DFT results

crystal  symmetry  system  functional  remark  result  measured
tetragonal CdAg2SnTe4  I-42m  -  PBEsol  -  lowest optical phonon at the zone centre (negative if imaginary) 28.15 cm⁻¹  -
trigonal RbNaTeCl6  P312  -2.4% uniaxial strain along [1-100]  r2SCAN  -  mean transverse strain 1.027 %  -
rhombohedral Cr3MoRu2  R-3m  -  r2SCAN  -  calculated band gap 0.00 eV  -
tetragonal RhCu2Zn3  P4/mmm  -  LDA  doubtful: it includes the strain energy of another functional's geometry  energy of formation -0.20 eV per atom  -
w-boron nitride  P63mc  +1.5% shear strain between [11-20] and [1-100]  PET-OMat-S (machine-learned potential)  -  lowest optical phonon at the zone centre (negative if imaginary) 453.6 cm⁻¹  -
antifluorite K2O  Fm-3m  -  PBEsol  -  volume 21.3 Å³ per atom  volume = 22.22 Å³/atom (diffraction)
ZrWAg  P4/nmm  -  r2SCAN  -  density 11.57 g/cm³; mean distance to the nearest neighbour 2.823 Å; lattice constant a 3.282 Å; lattice constant c 10.20 Å; mean distance from the W site to its 14 nearest neighbours 3.042 Å  -
tetragonal Ca2PdIn  P4/mmm  -  LAK  -  density of states within about 0.2 eV of the Fermi level 0.414 states/eV per atom  -
tetragonal BeMg3O4  I-42m  -  AFQMC  -  cohesive energy 5.267 eV/atom  -
monoclinic scandium pyrosilicate  P21/c  -  r2SCAN  -  static permittivity 10.4  -
Nb5As2P3  P-6m2  -  PBEsol  -  volume 16.2 Å³ per atom  -
monoclinic ordered Cs0.25Rb0.75O  C2  -  LDA  -  energy of formation -1.22 eV per atom  -
tetragonal TiNb2Ru3  P4/mmm  -  r2SCAN  -  density of states within about 0.2 eV of the Fermi level 0.948 states/eV per atom  -
HfPtAl  P63/mmc  -  HSE06  -  lowest optical phonon at the zone centre (negative if imaginary) -68.88 cm⁻¹  -
tetragonal ZnNi4AlP  P4/mmm  -  HISS  -  density of states within about 0.2 eV of the Fermi level 0.486 states/eV per atom  -
tetragonal CdScSe2  P4/mmm  -  MS1  -  density of states within about 0.2 eV of the Fermi level 0.469 states/eV per atom; mean Fermi velocity 5.749 10⁵ m/s  -